When rhombohedral strontium carbonate (SrCO$_{3}$) in R3m, No. 160 (+1% strain applied along the [1$\bar{1}$00] axis) is calculated with PBEsol+D3(BJ) (remark: without LO-TO splitting), the highest optical phonon frequency at Γ is 1440 cm-1. As measured, unstrained SrCO3 (Pnma) has a highest zone-centre phonon of 1546 cm⁻¹ (298 K, Raman spectroscopy).
When AgYS2 in I41/amd is calculated with r2SCAN+D3(BJ), the CBM effective mass is 0.28 m_0.
When cubic ZrNbV$_{4}$ intermetallic in F$\bar{4}$3m, No. 216 is calculated with optB88-vdW, the average volume per atom is 15.7 A^3/atom.
We ran PBEsol+D3(BJ) on tetragonal Li$_{2}$HgSiSe$_{4}$ in I$\bar{4}$2m, No. 121 and found that its formation energy from the elements is -0.68 eV per atom.